Calculated properties

Formula, Symmetry, System, Functional, Result, experiment
Li2MnCl4, Fd-3m, -, r2SCANh, energy gap at the r²SCANh level 5.40 eV; minimum direct gap minus fundamental gap from r2SCANh 0.00 eV, -
WTaYB6, P6mm, -, DFT-PBE, computed band-gap energy 0.00 eV, -
MnSe (manganese monoselenide), P4/nmm, -, DFT-r2SCAN, atomic volume 24.8 Å³/atom, MnSe (P63mc): volume 24.70 Å³/atom (diffraction)
PtIrPrB, P3212, NSP calculation, DFT-PBE, incompressibility 155 GPa, -